First-principles data

Formula	Symmetry	Case	Method	Result	measured
SnRb2As2Se6	P-3	-	vdW-DF3-opt2	energy of formation -0.55 eV per atom	-
InNaS2	R-3m	(10-14) slab	r2SCAN	ionization potential 5.62 eV	-
Ti5ZnN6	C2/m	-	r2SCAN+rVV10	net moment 0.00 μB per atom	-
La2Si3O9	P63/m	-	r2SCAN	volume 14.5 Å³ per atom	-
Sr16Ge15NbO48	Fm-3m	(110) slab	r2SCAN	surface energy 1.46 J/m²	-
InBa2O3F	P4/nmm	(100) slab, atoms: as cut	band alignment in G0W0 (on r2SCAN's bands)	ionisation energy by G0W0 5.06 eV; electron affinity by G0W0 0.74 eV	-
NbMn2	P63/mmc	no spin	r2SCAN	energy of formation 0.15 eV per atom	NbMn2 (P63/mmc): formation enthalpy = -45.2 kJ/mol (at 298 K, by drop calorimetry)
Sm2PdGa3	Cm	-	r2SCAN	density 8.23 g/cm³; energy above competing phases 31 meV/atom; states at Fermi level 0.46 per eV per atom	-
Nb8InLi3O22	P1	-	r2SCANh	calculated band gap 1.87 eV	-
MoCaBa2O6	Fm-3m	(111) slab, slab: large	the study of adsorption in HSE06+D4 (starting from r2SCAN's structures)	adsorption energy of CO by HSE06+D4 -1.55 eV	-
Cu4PtCa	Cmmm	-	r2SCAN	bulk modulus 122 GPa	-
Nb3RbO8	P21/m	-	r2SCAN	net moment 0.00 μB per atom	-